DFT results

Q: What does DFT (PBEsol) give for Ag2 Hg1 S2 Si1 Te2 (#39)?
A: The cell volume per atom is 26.7 Å³ per atom.

Q: What does PET-OMat-S (machine-learned potential) give for N1 O1 V4 (#109)?
A: The VRH shear modulus G is 106.6 GPa, the VRH Young's modulus is 245.7 GPa, the elastic constant C11 is 265.7 GPa, the elastic constant C12 is 86.75 GPa, the elastic constant C13 is 5.33 GPa and the elastic constant C33 is 333.9 GPa.

Task: estimate the vdW-DF2 result for C12H4I4O2S4 (#2).
Answer: calculated bandgap 0.00 eV

Task: estimate the PET-MAD-S 1.6 (machine-learned potential) result for As1 Ca1 Cu1 (#189).
Answer: cell volume per atom 18.9 Å³ per atom

Q: What does PET-OMat-S (machine-learned potential) give for LaVGeN (P4/nmm)?
A: The bulk modulus K is 125 GPa.

Q: What does rMS-RPBEl give for cubic perovskite BaMoO3?
A: The electronic density of states near the Fermi level (within about 0.2 eV) is 0.391 states/eV per atom.

Task: estimate the DFT (PBEsol) result for Al2 O6 Sr1 Zr1 (#155).
Answer: heat of formation -3.11 eV per atom

Task: estimate the r2SCAN+D3(BJ) result for C10H11NTe (P-1) (at 4 GPa).
Answer: first-shell C bond distance (max.) 1.411 Å and ΔV/V_0 -17.80 %

Task: estimate the PET-MAD-S 1.6 (machine-learned potential) result for Ba2Lu2O5 (P4/mmm) (at 20 GPa).
Answer: elastic constant C44 45.54 GPa, Poisson's ratio from the Hill-averaged bulk and shear moduli 0.346, polycrystalline longitudinal elastic wave velocity v_l 5.378 km s⁻¹, speed of sound (shear waves, polycrystal) 2.609 km s⁻¹ and Debye temperature Θ_D from the average sound velocity 357.3 K

Task: estimate the GLLB-SC result for Nb1 O6 Pb2 Y1 (#12) (+2.4% biaxial strain in the (001) plane).
Answer: calculated bandgap 4.10 eV

Task: estimate the rVV10 result for 2H-TaSe2 (P63/mmc) (-1.2% uniaxial strain along [1-100]).
Answer: cell volume per atom 22.9 Å³ per atom
When unstrained TaSe2 (P63/mmc) is measured, the volume is 21.58 Å³/atom (diffraction).

Task: estimate the MACE-MPA-0 (machine-learned potential) result for Ga1 Ni7 (#139) (on the lattice of Fe7Ga).
Answer: elastic constant C11 216.9 GPa, elastic constant C12 8.86 GPa, elastic constant C13 132.2 GPa, elastic constant C33 91.45 GPa and elastic constant C44 99.64 GPa

Task: estimate the HSE06 hybrid DFT result for Rh2 Sn2 U1 (#139) (remark: not the ground state).
Answer: calculated bandgap 0.00 eV

Task: estimate the DFT (PBEsol) result for Cd2SnS3 (Immm) (on the lattice of Pb2SnS3).
Answer: calculated bandgap 0.00 eV

Task: estimate the Stillinger-Weber (force field) result for HgS (mercuric sulfide) (#136).
Answer: cell volume per atom 27.1 Å³ per atom
When HgS (F-43m) is measured, the volume is 25.05 Å³/atom (diffraction).

Q: What does r2SCAN+D3(BJ) give for Al4 Ga4 Se7 Te1 (#156) (+1.5% biaxial strain in the (0001) plane)?
A: The out-of-plane strain normal to (0001) is -0.858 %.

Q: What does DFT (PBEsol) give for Mg2Zn3S2Se3 (Imm2)?
A: The electron effective mass m* is 0.16 m0.

Q: What does PET-OMAD-S (machine-learned potential) give for Li3N (trilithium nitride) (#63)?
A: The relative total energy (Pm-3m phase taken as zero) is -15.67 meV atom⁻¹.

Task: estimate the LAK result for ordered Hf0.5Zr0.5Fe2 (#216).
Answer: electronic density of states near the Fermi level (within about 0.2 eV) 0.509 states/eV per atom, spin polarization near E_F 16.19 % and largest local magnetic moment (spin contribution) 2.613 Bohr magnetons

Task: estimate the DFT (PBEsol) result for Rb1 Rh1 Se2 (#166).
Answer: electron effective mass m* 0.26 m0

Task: estimate the WC result for As7 B6 In1 (#146).
Answer: cell volume per atom 15.2 Å³ per atom

Q: What does r2SCAN meta-GGA give for Ca2 Lu1 Ni7 P3 (#119)?
A: The elastic constant C33 is 194.9 GPa, the elastic constant C44 is 68.49 GPa, the Poisson's ratio from the Hill-averaged bulk and shear moduli is 0.308, the polycrystalline longitudinal elastic wave velocity v_l is 5.595 km s⁻¹, the speed of sound (shear waves, polycrystal) is 2.945 km s⁻¹ and the Debye temperature Θ_D from the average sound velocity is 402.3 K.

Task: estimate the rev-vdW-DF2 result for NbC (niobium(IV) carbide) (#71).
Answer: cell volume per atom 11.2 Å³ per atom
As measured, NbC (Fm-3m) has a volume of 11.16 Å³/atom (diffraction).

Task: estimate the r2SCAN meta-GGA result for S1 Se1 Ti1 (#9).
Answer: total-energy difference E − E(ordered I212121) -0.050 meV atom⁻¹

Q: What does r2SCAN+D3(BJ) give for Kr (krypton) (#225) (at 4 GPa)?
A: The strong-absorption edge at α = 10 × 10⁴ cm⁻¹ is 9.277 eV, the R(589 nm) is 5.368 %, the 589 nm refractive index is 1.603, the extinction coefficient at 589 nm is 0.000, the 193 nm refractive index is 1.740 and the extinction coefficient at 193 nm is 0.000.
As measured, Kr (solid, Fm-3m) at ambient pressure has a refractive index of 1.367 (at 589 nm, 67 K).

Q: What does r2SCAN meta-GGA give for orthorhombic nickel monogermanide (#62) (+1.2% shear strain between [100] and [001])?
A: The average nearest-neighbor distance ⟨d_NN⟩ is 2.324 Å, the distance from nickel to the closest atom in its first coordination shell is 2.315 Å and the first-shell Ni bond distance (max.) is 2.836 Å.

Task: estimate the HSE06 hybrid DFT result for Pt2 Se5 Te3 W2 (#156) (remark: doubtful: it includes the strain energy of another functional's geometry).
Answer: heat of formation -0.17 eV per atom

Q: What does MACE-MPA-0 (machine-learned potential) give for Ba2CaRuS6 (I4/m)?
A: The cell volume per atom is 24.7 Å³ per atom.

Q: What does r2SCAN meta-GGA give for Hf3NbO8 (P-4m2)?
A: The lattice parameter a is 3.558 Å, the lattice parameter c is 10.28 Å, the crystal density is 9.655 g/cm³, the average nearest-neighbor distance ⟨d_NN⟩ is 2.046 Å, the distance from hafnium to the closest atom in its first coordination shell is 2.050 Å and the first-shell Hf bond distance (max.) is 2.050 Å.

Q: What does r2SCAN meta-GGA give for InCr4NiSe8 (F-43m) (+2.25% uniaxial strain along [001])?
A: The net spin moment is 0.93 Bohr magnetons per atom.

Task: estimate the r2SCAN meta-GGA result for Al2 Co1 Ga2 (#12).
Answer: cell volume per atom 15.0 Å³ per atom

Q: What does GLLB-SC give for tetragonal AGS?
A: The electron effective mass m* is 0.18 m0.